Calculated properties

PBEsol predicts that In substituting for V in NbVO5 (space group Pnma) (1 in 4) (remark: doubtful) has a net spin moment of the cell of 1.986 μB.
vdW-DF3-opt2 gives a Cd dopant on an In site in RuIn2 (space group P4/mmm, no. 123) (substituted fraction x = 1/16) a density of states within about 0.4 eV of the Fermi level of 0.484 states/eV per atom.
PBEsol predicts that an Al dopant on a Ge site (10-fold site) in ScFe6Ge4 (space group R-3m, no. 166) (substituted fraction x = 1/16) (remark: not the ground state) has a density of states within about 0.4 eV of the Fermi level of 0.975 states/eV per atom, a spin polarisation near the Fermi level of -38.89 %, a net spin moment of the cell of 39.85 μB and a largest spin moment on one atom of 1.806 μB.
r²SCAN+SOC predicts that a Tl dopant on an Al site in Zr3In2Al (space group P4/mmm, no. 123) (substituted fraction x = 1/4) has a density of states within about 0.4 eV of the Fermi level of 0.607 states/eV per atom.
PBEsol+U predicts that CeMnNi4 (space group F-43m, no. 216) has a density of states within about 0.4 eV of the Fermi level of 1.033 states/eV per atom, a spin polarisation near the Fermi level of -37.53 % and a largest spin moment on one atom of 3.748 μB.
PBEsol predicts that the (100) facet of Nb2Au (space group P4/nmm, no. 129) (10.1-Å-thick slab) has a surface energy of 2.36 J/m2.
PBEsol gives the (100) facet of CaPt3P (space group I4mm, no. 107) (8.0-Å-thick slab) a work function of 4.04 eV.
PET-MAD-S 1.6 (machine-learned potential) predicts that NaRaIrH6 (space group F-43m) has a longitudinal speed of sound in a polycrystal of 2.638 km/s, a transverse speed of sound in a polycrystal of 0.944 km/s and an elastic Debye temperature of 132.2 K.
HSEsol gives the (11-20) facet of LaFe (space group R-3m, no. 166) (5.9-Å-thick slab) (remark: doubtful: it includes the strain energy of another functional's geometry) a surface energy of 0.99 J/m2.
r²SCAN gives Na4MgSiGeSe6 (space group P1, no. 1) a volume of 23.8 Å³/atom.
r²SCAN+D3(BJ) predicts that Zr2TaSe6 (space group R-3, no. 148) has an energy of formation of -1.33 eV/atom.
evGW@r²SCAN gives Pb3Se2Te (space group P2/m, no. 10) a calculated widest gap near the Fermi level of 0.359 eV and a calculated gap between filled and empty levels of 0.359 eV.
HSE06 predicts that the (100) surface of SrIr2SnSb (space group P4/nmm) (6.6 Å film) has a calculated band gap of 0.00 eV.
mBJ predicts that yttrium orthoaluminate (space group Imma, no. 74) (remark: doubtful) has a hole mass (harmonic mean over directions) of 1.206 m_e.
GAM predicts that a W dopant on a Ti site in TiTaNb (space group P3m1, no. 156) (substituted fraction x = 1/9) has a density of states within about 0.4 eV of the Fermi level of 1.537 states/eV per atom.
PBEsol predicts that an As dopant on a S site in a sheet of zirconium disulfide (substituted fraction x = 1/24) (remark: doubtful) has a work function of 6.24 eV.
HISS gives a (110) film of RbScO2 (around 10 Å in thickness, indices relative to the ordered structure's axes, outermost Rb exchanged for Na) a calculated band gap of 4.78 eV.
r²SCAN gives ordered MoP1.5As0.5 (space group Cm, no. 8) a volume of 15.3 Å³/atom.
PET-OMat-S (machine-learned potential) gives the (100) facet of Sc3CAs (space group Cmcm, no. 63) (7.1-Å-thick slab) a surface energy of 1.41 J/m2.
r²SCAN predicts that the (001) facet of LaYGe3 (space group Cmcm, no. 63) (4.0-Å-thick slab) has a mean distance to the nearest neighbour of 2.760 Å, a distance between the film's outermost nuclei of 2.375 Å and a shortest distance between two atoms of 2.550 Å.
N12-SX gives a neutral Pb-on-Bi antisite (site 2 of 3) in PbBi3Fe3TiO12 (space group P1, no. 1) (calculated in a cell of 40 atoms) (remark: not the ground state) a calculated gap between filled and empty levels of 1.674 eV, a net spin moment of the cell of 29 μB and a largest spin moment on one atom of 4.048 μB.
r²SCAN+D3(BJ) predicts that the (10-10) surface of Sc3AgAl3Ge2 (space group P-62m) (11.7 Å film) has a surface energy of 1.44 J/m2.
DD-RSH-CAM gives ilmenite-type MgGeO3 (space group R-3) a calculated widest gap near the Fermi level of 7.668 eV and a calculated gap between filled and empty levels of 7.668 eV. When MgGeO3 (Pbca) is measured, the optical gap is 5.68 eV (polycrystal, 295 K, diffuse reflectance).
HISS predicts that the (010) facet of IrPTe (space group Pca2_1, no. 29) (6.1-Å-thick slab) has a calculated band gap of 1.86 eV.